Simulation summary

Ta2W2Cu (space group I4/mmm) / PET-OMat-S (machine-learned potential) / shear modulus (Hill average) 71.51 GPa / Young's modulus (Hill average) 193.8 GPa / elastic constant C11 309.5 GPa / elastic constant C12 195.2 GPa / elastic constant C13 188.0 GPa / elastic constant C33 260.6 GPa
RuCo2NiSi2 (space group #156) / PET-OMat-S (machine-learned potential) / shear modulus (Hill average) 50.21 GPa / Young's modulus (Hill average) 140.2 GPa / elastic constant C11 331.2 GPa / elastic constant C12 217.0 GPa / elastic constant C13 134.5 GPa / elastic constant C33 390.6 GPa
Ba3HfMn2O9 (space group #156) / SevenNet-l3i5 (machine-learned potential) / shear modulus (Hill average) 78.49 GPa / Young's modulus (Hill average) 195.3 GPa / Poisson's ratio (Hill average) 0.244 / longitudinal speed of sound in a polycrystal 5.771 km/s / transverse speed of sound in a polycrystal 3.357 km/s / elastic Debye temperature 466.6 K
Ag3GaTe4 (space group #121) / PET-OMat-S (machine-learned potential) / shear modulus (Hill average) 4.66 GPa / Young's modulus (Hill average) 13.45 GPa / elastic constant C11 42.93 GPa / elastic constant C12 38.69 GPa / elastic constant C13 38.18 GPa / elastic constant C33 47.08 GPa
Ti4FeAl2O (space group #164) / SevenNet-l3i5 (machine-learned potential) / shear modulus (Hill average) 39.58 GPa / Young's modulus (Hill average) 105.3 GPa / elastic constant C11 145.8 GPa / elastic constant C12 84.80 GPa / elastic constant C13 70.04 GPa / elastic constant C33 190.5 GPa
Ba2MnTeO6 (space group #225) / DFT-PBEsol / shear modulus (Hill average) 38.15 GPa / Young's modulus (Hill average) 104.5 GPa / elastic constant C11 147.7 GPa / elastic constant C12 125.9 GPa / elastic constant C44 82.02 GPa / largest spin moment on one atom 4.276 μB; vs expt.: ordered moment = 4.34 μB (for Mn, 2.1 K, neutron powder diffraction)
Mg2Ga2Te2Se3 (space group P-3m1) / r²SCAN+D3(BJ) (remark: doubtful) / shear modulus (Hill average) 13.19 GPa / elastic constant C33 55.88 GPa / Poisson's ratio (Hill average) 0.347
SrNiGe3 (space group #107) / PET-OMat-S (machine-learned potential) / shear modulus (Hill average) 35.11 GPa / Young's modulus (Hill average) 90.69 GPa / elastic constant C11 107.7 GPa / elastic constant C12 56.24 GPa / elastic constant C13 51.48 GPa / elastic constant C33 119.2 GPa